First-principles data

1. Cu3Ge5K2O14 in P-1, Ga incorporated on the Ge sublattice (site 3 of 3), 1/5 substitution: MS0 total spin magnetic moment of the cell 2 μ_B, maximum local spin moment 0.649 μ_B
2. AgCl6InK in C2, (100) surface plane, 6.9 Å slab: hybrid DFT (HSE06) (remark: doubtful: it includes the strain energy of another functional's geometry) surface energy 0.1 J/m2
3. digallium pentatelluride (Ga2Te5) in Cmc2_1, nanosheet, 1-layer-thick film: DFT (LDA) IP 4.9 eV
4. Ge2HfNi3 in P6_3/mmc, (10-10) surface plane, 10.5 Å slab: DFT (r2SCAN) work function Φ 4.7 eV
5. AlAs2B in Cm, Ge incorporated on the B sublattice (site 3 of 3), 1/8 substitution: DFT (r2SCAN) a 13.20 Å, b-axis lattice constant 7.518 Å, unit-cell edge length c 6.434 Å, average bond length at the dopant site (4 nearest neighbors) 2.474 Å, change in cell volume per atom 3.099 %
6. ZrTa3Ga2 in Fmm2: PET-OMAD-S (machine-learned potential) VRH shear modulus G 90.06 GPa, Young's modulus (Voigt–Reuss–Hill average) 226.8 GPa, Poisson's ratio from the Hill-averaged bulk and shear moduli 0.259, longitudinal wave velocity of the polycrystalline aggregate 4.724 km/s, transverse sound velocity v_t of the polycrystalline aggregate 2.693 km/s, elastic Debye temperature θ_D 344.9 K
7. Cd5S6Zn in P31m, N incorporated on the S sublattice (site 1 of 3), 1/18 substitution: DD-r2SCANH (remark: doubtful) total spin magnetic moment of the cell 1 μ_B, maximum local spin moment 0.391 μ_B
8. NaInSi2O6 in C2/c, (001) surface, 7.7 Å film: HISS IP 7.3 eV
9. SrGe2P2 in R-3m: BEEF-vdW (remark: doubtful: so small a gap may close between the k-points) theoretical band gap 0.1 eV
10. InSb in P3m1, As substituting for In, 1 in 18: r2SCAN+rVV10 (remark: doubtful: it includes the strain energy of another functional's geometry) energy of substitution 1.6 eV
11. Hf3Pt2Se10 in C2/m, I substituting for Se (site 5 of 5), 5% I: HSE06+D3(BJ) theoretical HOMO-LUMO gap 0.000 eV
12. Ga2AlN3 in P3m1, C substituting for N (site 2 of 6), 16.7% C: DFT (r2SCAN) (remark: doubtful) theoretical width of the largest electronic gap close to E_F 0.909 eV [measured: Ga2AlN3 (alloy, P63mc): band gap 4.09 eV (film, photoluminescence peak)]
13. Cd6Mg2S3Se5 in Cm, neutral Cd monovacancy (site 3 of 6), cell size N_atoms = 32: DFT (r2SCAN) average outward breathing displacement of the defect's nearest neighbours -0.117 Å, maximum atomic displacement in the host lattice 0.286 Å
14. Hf2PtS3Se3, Bi incorporated on the Se sublattice (site 1 of 3) in a sheet, 1/9 substitution: DFT (PBEsol) (remark: doubtful) total spin magnetic moment of the cell 0.333 μ_B, maximum local spin moment 0.073 μ_B
15. AlN6Sc2Y3 in C2/m, (010) surface plane, 9.8 Å slab: HISS theoretical lowest direct band-gap energy E_dir 2.225 eV
16. BaCaSb in P4/nmm, (100) surface, 12.3 Å film: hybrid DFT (HSE06) average DOS within approximately ±0.2 eV of the Fermi level 0.795 states/eV per atom